First-principles data

In the lab, the (111) surface of Pd (Fm-3m) shows a work function of 5.55 eV ((111) face). With GGA-PBE, we obtain for palladium(111) surface (space group Fm-3m, no. 225) (thickness t = 13.4 Å) a work function Φ of 5.2 eV.
Calculations on Si$_3$As$_3$N(0001) surface (space group P6$_3$/m, no. 176) (thickness t = 5.7 Å) with PBEsol+D3(BJ) (remark: doubtful: it includes the strain energy of another functional's geometry) yield a specific surface energy of 0.6 J m-2.
With GGA-PBE, we obtain for a neutral Nb vacancy in ilmenite-type NaNbO3 (space group R-3) (40-atom cell, from the pure elements) (remark: doubtful: it includes the strain energy of another functional's geometry) a defect formation energy of 16.7 eV.
Calculations on YSc$_2$AlN$_4$(010) surface (space group C2/m, no. 12) (thickness t = 8.0 Å) with GGA-PBEsol (remark: doubtful: it includes the strain energy of another functional's geometry) yield a specific surface energy of 2.3 J m-2.
With GGA-PBEsol, we obtain for the (11-20) surface of CuPt-ordered GaAlAs2 (space group R3m) (4.0 Å film) an E$_{vac}$ − E$_{VBM}$ of 5.5 eV.
With GGA-PBEsol, we obtain for Na2CdSnSe4 (space group C2/m) a compression modulus of 40 GPa.
Calculations on Li$_2$TaSbO$_6$(11-20) surface (space group R-3, no. 148) (thickness t = 5.2 Å) with PW91 yield a conduction band minimum below the vacuum level of 4.1 eV.
Calculations on W$_2$Mo$_2$STe$_7$ (space group Pm, no. 6) with PBE+rVV10L (remark: doubtful: it includes the strain energy of another functional's geometry) yield a formation energy per atom of -0.2 eV/atom.
Calculations on the (11-20) surface of Li4SSe (space group R-3m) (10.4 Å film) with PBE+D4 yield a conduction band minimum below the vacuum level of 2.2 eV.
With GGA-PBEsol, we obtain for TiZrCN (space group P4mm) a density of states within about 0.4 eV of the Fermi energy of 0.249 states/eV per atom.
Calculations on a neutral Al vacancy (V$_\text{Al}$) in wurtzite aluminum nitride (36-atom simulation cell) with GGA-PBEsol yield a mean outward NN displacement Δr around the defect of 0.188 Å and a max. displacement of host atoms of 0.211 Å.
Calculations on PbHg$_2$SeTe$_2$ (space group Cm, no. 8) with GGA-PBEsol yield a formation energy per atom of -0.2 eV/atom.
When NiSi (Pnma) is measured, the work function is 4.82 eV. Calculations on MnP-type nickel monosilicide(001) surface (thickness t = 5.6 Å) with AM05 yield a work function Φ of 4.1 eV.
Calculations on a 2D form of Al$_5$InTeSe$_3$S$_2$ with GGA-PBE yield a computed energy gap of 1.7 eV.
With r²SCAN, we obtain for AgIr3 (space group Pm-3m) (remark: doubtful: it includes the strain energy of another functional's geometry) a formation energy per atom of 0.5 eV/atom.
Calculations on Sr$_2$CaPbO (space group P4/mmm, no. 123) with MACE-MPA-0 (machine-learned potential) (remark: doubtful: the cell and its end members may not have kept one structure) yield an energy relative to the composition-weighted average of Sr$_3$PbO and Ca$_3$PbO in their Pm-3m forms of 14.42 meV per atom.